First-principles data

DFT-LDA run on columbite TiO2 finished: theoretical band gap Eg = 2.62 eV [observed: TiO2 (Pbcn): band gap = 3.18 eV (powder, nanostructure, valence-loss EELS and UV-VIS diffuse reflectance)]
GGA-PBE run on Tl2TeO3 (space group C2/m) finished: theoretical band gap Eg = 2.29 eV
optB88-vdW run on IrPtNi6Si8 (space group Pm), +2.4% biaxial strain in the (001) plane finished: theoretical band gap Eg = 0.00 eV
DFT-LDA run on Sn4InCuAu2 (space group Pmn2_1, no. 31), at 0.5 GPa finished: theoretical band gap Eg = 0.00 eV
PBE0 run on Ge3Si11 (space group R3m) finished: theoretical band gap Eg = 1.58 eV
HSE run on PbGaSnH (space group P3m1) finished: theoretical band gap Eg = 0.00 eV
GGA-PBE run on Al2GaScN4 (space group Cm, no. 8), +1.6% biaxial strain in the (010) plane finished: theoretical band gap Eg = 2.67 eV
HSE run on WSSe, sheet finished: theoretical band gap Eg = 2.38 eV
HSE06@PBE run on Na3As-type Na3Sb, +0.8% biaxial strain in the (0001) plane finished: theoretical band gap Eg = 1.00 eV [observed: Na3Sb (hexagonal, Na3As type, P63/mmc): band gap = 1.1 eV (n-type)]
GGA-PBE run on Y2CN (space group R-3m, no. 166) finished: theoretical band gap Eg = 0.00 eV
HSE run on Ca2ZrTiO6 (space group P4/mmm), on the lattice of Sr2ZrTiO6 finished: theoretical band gap Eg = 3.06 eV
HSE run on rock-salt PbTe finished: theoretical band gap Eg = 1.20 eV [observed: band gap = 0.3 eV (298 K)]